DFT results

Task: estimate the SevenNet-l3i5 (machine-learned potential) result for BaGeZr2O6 (Pmm2) (remark: without LO-TO splitting).
Answer: maximum zone-center phonon frequency (no LO-TO splitting) 680 cm^-1

Task: estimate the GFN1-xTB (tight binding) result for SnSi5 (P-3m1) (remark: without LO-TO splitting).
Answer: maximum zone-center phonon frequency (no LO-TO splitting) 469 cm^-1

Task: estimate the PBEsol result for CdPbS2 (Pmmn) (remark: without LO-TO splitting).
Answer: maximum zone-center phonon frequency (no LO-TO splitting) 252 cm^-1

Task: estimate the rev-vdW-DF2 result for ScHO2 (Cmc21) (remark: without LO-TO splitting).
Answer: maximum zone-center phonon frequency (no LO-TO splitting) 3085 cm^-1

Task: estimate the MACE-MPA-0 (machine-learned potential) result for rock-salt lutetium bismuthide (Fm-3m) (uniaxially strained by +0.8% along [111]) (remark: without LO-TO splitting).
Answer: maximum zone-center phonon frequency (no LO-TO splitting) 113 cm^-1

Q: What does PBE give for wurtzite indium(III) nitride (under biaxial strain of -2.25% in the (10-10) plane) (remark: without LO-TO splitting)?
A: The maximum zone-center phonon frequency (no LO-TO splitting) is 561 cm^-1.
In experiments on InN (F-43m), the highest zone-centre phonon is 457 cm⁻¹ (film, Raman scattering).

Q: What does PBEsol give for Pt2NCl (P-4m2) (under biaxial strain of +0.8% in the (001) plane) (remark: without LO-TO splitting)?
A: The maximum zone-center phonon frequency (no LO-TO splitting) is 735 cm^-1.

Task: estimate the PET-OMAD-S (machine-learned potential) result for Ta2Nb2AsN3 (C2) (remark: without LO-TO splitting).
Answer: maximum zone-center phonon frequency (no LO-TO splitting) 523 cm^-1

Q: What does PBE give for CoPt3Si4 (Pm) (remark: without LO-TO splitting)?
A: The maximum zone-center phonon frequency (no LO-TO splitting) is 443 cm^-1.

Q: What does r2SCAN give for niobium phosphide (I41md) (under biaxial strain of +0.5% in the (001) plane) (remark: without LO-TO splitting)?
A: The maximum zone-center phonon frequency (no LO-TO splitting) is 386 cm^-1.
When unstrained NbP (non-centrosymmetric body-centred tetragonal (NbAs type), I41md) is measured, the highest zone-centre phonon is 389.2 cm⁻¹ (single crystal, 300 K, polarized micro-Raman).

Task: estimate the PET-OMat-S (machine-learned potential) result for Nb2ZrGeO8 (Pmm2) (remark: without LO-TO splitting).
Answer: maximum zone-center phonon frequency (no LO-TO splitting) 636 cm^-1

Q: What does PET-OMat-S (machine-learned potential) give for SnPbSi14 (P-42m) (remark: without LO-TO splitting)?
A: The maximum zone-center phonon frequency (no LO-TO splitting) is 470 cm^-1.